Compound; Space group; Case; Theory; Remark; Result; expt.
SrH2CdO2Cl2; P3m1; -; r2SCAN; without LO-TO splitting; maximum zone-center phonon frequency (no LO-TO splitting) 3765 1/cm; -
Al4NP2As; Pm; -; HSE06; -; calculated electronic band gap 0.5 eV; -
In4Se3S; R3m; (0001) plane strained biaxially by +2%; r2SCAN+D3(BJ); -; relative change in the (0001) interplanar spacing -1.569 %; -
HfPd6Zn; P4/mmm; -; PBEsol; -; atomic volume 15 Å3/atom; -
K3Ta2BiO9; P-3m1; (0001) plane strained biaxially by +0.75%; HSE06; -; "a 5.745 Å; cell length c 6.951 Å; ρ 6.955 g/cm3; avg. NN distance rNN 2.167 Å; min. O–1NN distance 1.983 Å; first-shell O bond distance (max.) 2.083 Å"; -
Ca2BiSbO6; R-3; in the unit cell of Ba2BiSbO6; HSE06; without LO-TO splitting; maximum zone-center phonon frequency (no LO-TO splitting) 601 1/cm; -
Sr2Ag2PAs; P-6m2; -; PET-MAD-S 1.6+D3(BJ) (machine-learned potential); -; lowest optical-branch frequency at the BZ center (negative for an imaginary mode) 65.65 1/cm; -
In3AlAs4; R3m; -; LDA; doubtful: it includes the strain energy of another functional's geometry; ΔHf -0.2 eV/atom; -
BeCd2S2Se; Imm2; -; PBEsol; -; ΔHf -0.6 eV/atom; -
Ag2ZnTiTe4; I-4; -; PET-OMat-S (machine-learned potential); without LO-TO splitting; maximum zone-center phonon frequency (no LO-TO splitting) 260 1/cm; -
Cd5ZnS4Se2; P3m1; -; r2SCAN; -; "a 4.153 Å; cell length c 20.50 Å; ρ 4.956 g/cm3; avg. NN distance rNN 2.518 Å"; -
Mo; Im-3m; +1% uniaxial deformation along [110]; PBEsol; -; atomic volume 15 Å3/atom; unstrained Mo (Im-3m): volume 15.58 Å³/atom (diffraction)
CsAlTe2; C2/c; -; LDA; doubtful: it includes the strain energy of another functional's geometry; ΔHf -0.8 eV/atom; -
Mg2Cd5Se7; R3m; -; r2SCAN+SOC; doubtful: it includes the strain energy of another functional's geometry; ΔHf -1.0 eV/atom; -
Hf2Sn2O; P-3m1; -; r2SCAN; -; "ρ 10.05 g/cm3; avg. NN distance rNN 2.605 Å; a 3.277 Å; cell length c 10.85 Å; mean distance between the tin site and the 12 closest atoms 3.388 Å"; -
Ti4Pt; R-3m; -; PBEsol+DMFT; -; "maximum dynamically screened moment of a d shell in the paramagnetic state 0.258 μB; largest equal-time local magnetic moment of any d shell 1.687 μB; mass enhancement factor 1.241"; -
Y4Au3Cd; P4/mmm; in the unit cell of Y4Au3Zn; HSE06; -; calculated electronic band gap 0.0 eV; -
MgSnTe2; R-3m; -; rSCAN; -; average DOS within approximately ±0.2 eV of the Fermi level 0.031 states/eV per atom; -
CsAt; Pm-3m; -; r2SCAN+D3(BJ)-ATM; -; εs 7; -
KTl2TaO4; Cm; (001) plane strained biaxially by -1.5%; r2SCAN; without LO-TO splitting; maximum zone-center phonon frequency (no LO-TO splitting) 851 1/cm; -
CrRh4CuGa2; P4/mmm; external pressure of 2.5 GPa; HSE06; -; calculated electronic band gap 0.0 eV; -
Cr3W5; Im-3m; -; r2SCAN; -; calculated electronic band gap 0.0 eV; -
L12 ZrRh3; Pm-3m; (111) plane strained biaxially by +1.2%; PBEsol; -; lowest optical-branch frequency at the BZ center (negative for an imaginary mode) 146.4 1/cm; -
Sc2Co5IrB4; Cmmm; -; HSE06; -; "aggregate shear-wave velocity VS 4.337 km/s; elastic-constant Debye temperature TD 655.1 K"; -
CsF2; I4/mmm; +5.4% shear deformation between [110] and [001]; r2SCAN+SOC; -; "average DOS within approximately ±0.2 eV of the Fermi level 0.564 states/eV per atom; mean Fermi velocity ⟨vF⟩ 4.132 10⁵ m/s; total energy per atom referenced to zero strain 1.827 meV/atom; σ_shear 0.514 GPa"; -
TaMo2; P4/mmm; -; EAM (force field); -; lowest optical-branch frequency at the BZ center (negative for an imaginary mode) 83.97 1/cm; -
Sr3PbSe4; Pmmm; -; PBEsol; -; "lowest optical-branch frequency at the BZ center (negative for an imaginary mode) 45.85 1/cm; ⟨ε∞⟩ 7.339; directionally averaged long-wavelength refractive index 2.709"; -
ZrCl4; I-42m; external pressure of 8 GPa; SevenNet-l3i5+D3(BJ) (machine-learned potential); -; atomic volume 23 Å3/atom; ZrCl4 (P2/c) at ambient pressure: volume 27.82 Å³/atom (diffraction)
LaZnSi; P63/mmc; -; optB86b-vdW; -; lowest optical-branch frequency at the BZ center (negative for an imaginary mode) 92.62 1/cm; -
GaAl5N6; P3m1; -1% uniaxial deformation along [0001]; r2SCAN; -; "total energy per atom referenced to zero strain 1.523 meV/atom; σ_uniaxial (tensile > 0) -4.440 GPa"; -
FrBrCl; C2/m; -; PBEsol; -; atomic volume 42 Å3/atom; -
HfPd; P4/nmm; -; r2SCAN+rVV10; -; average DOS within approximately ±0.2 eV of the Fermi level 0.740 states/eV per atom; -